We ran Tersoff (force field) on ordered Ge0.75Si0.25 (P-4m2) (-3% biaxial strain in the (100) plane) and found that its lowest q = 0 optical phonon frequency ν_opt (minus sign if imaginary) is 164.2 cm-1.

We ran rigid-ion Morse (force field) on rutile GeO2 (+2.4% biaxial strain in the (001) plane, other dimensions held) (remark: without LO-TO splitting) and found that its top zone-centre optical mode is 914 cm-1. In experiments on unstrained GeO2 (rutile, P42/mnm), the highest zone-centre phonon is 870 cm⁻¹ (single crystal, nonpolarized backscattering Raman).

We ran r2SCAN on Fe4LaSb12 (Im-3) (remark: doubtful) and found that its near-Fermi-level density of states (DOS, window half-width ≈ 0.4 eV) is 0.276 states/eV per atom and its electron spin polarization in an energy window around EF is -74.13 %.

When WMo2VS8 (Imm2) (-2.4% biaxial strain in the (010) plane) is calculated with r2SCAN+D3(BJ), the first-shell S bond distance (max.) is 2.385 Å and the strain perpendicular to the (010) plane is 0.866 %.

We ran HSE06@PBE on ordered W0.25Mo0.75Te2 (Pmm2) (+0.5% uniaxial strain along [100]) and found that its theoretical minimum direct band gap is 1.254 eV.

When SnGeSi4N8 (Pm) (-0.5% biaxial strain in the (001) plane) is calculated with PBE, the theoretical minimum direct band gap is 2.746 eV.

When alpha-Ta2C (P-3m1) (+2% biaxial strain in the (0001) plane) is calculated with PBE, the lowest q = 0 optical phonon frequency ν_opt (minus sign if imaginary) is 117.4 cm-1.

When H2ZnSO5 (P-1) (-3.6% biaxial strain in the (100) plane) is calculated with r2SCAN, the lattice parameter a is 5.250 Å, the b-axis length is 4.947 Å, the unit cell dimension c is 7.218 Å, the theoretical density is 3.552 g/cm3, the average nearest-neighbor distance is 1.371 Å and the minimum distance from Zn to its nearest neighbors is 2.010 Å. As measured, unstrained H2ZnSO5 (monoclinic, C2/c) has a density of 3.2 g/cm³.